Q: What does CAM-B3LYP give for rock-salt CaO in Fm-3m (at 4 GPa)?
A: The calculated smallest valence-to-conduction band gap at the same k-point is 9.003 eV.
When CaO (Fm-3m) at ambient pressure is measured, the smallest direct gap is 7.08 eV (assigned to Γ though others put the least direct gap at X, at an unstated temperature).

Task: estimate the r2SCAN meta-GGA result for Nb$_2$Pd in Fmmm, orthorhombic.
Answer: volume per atom 17 A^3/atom

Task: estimate the MACE-MPA-0 (machine-learned potential) result for Ba$_3$Ca$_3$Bi$_2$SbH$_3$ in R32, rhombohedral (at 4 GPa) (remark: without LO-TO splitting).
Answer: maximum zone-center phonon frequency (no LO-TO splitting) 906 cm-1

Task: estimate the DFT-LDA result for Mg$_3$CdTe$_4$ in P$\bar{4}$3m, cubic (at 1 GPa).
Answer: calculated electronic band gap 1.7 eV
Experiment gives Mg3CdTe4 (alloy, F-43m) a band gap of 2.8 eV (film).

Q: What does HSE06 hybrid DFT give for BaSrRhNiO$_6$ in F$\bar{4}$3m, cubic?
A: The Voigt-Reuss-Hill Poisson ratio ν$_{VRH}$ is 0.292, the polycrystalline longitudinal sound velocity is 6.026 km/s, the speed of sound (shear waves, polycrystal) is 3.265 km/s and the Debye temperature Θ$_D$ from the average sound velocity is 469.1 K.

Task: estimate the r2SCAN+SOC result for HfTiSi in I4/mmm, tetragonal.
Answer: enthalpy of formation -0.8 eV/atom

Task: estimate the GGA-PBEsol result for Ga$_7$P$_3$As$_2$Sb$_2$ in R3m, rhombohedral (+1.2% shear strain between [11-20] and [0001]).
Answer: ΔE vs. the undeformed cell 0.374 meV atom⁻¹ and shear stress component 0.432 GPa

Task: estimate the HSE06+D3(BJ) result for diindium pentatelluride in C2/m, monoclinic (+1.5% uniaxial strain along [010]).
Answer: calculated smallest valence-to-conduction band gap at the same k-point 1.442 eV, ΔE vs. the undeformed cell 1.204 meV atom⁻¹ and applied uniaxial stress (σ > 0 for tension) 0.808 GPa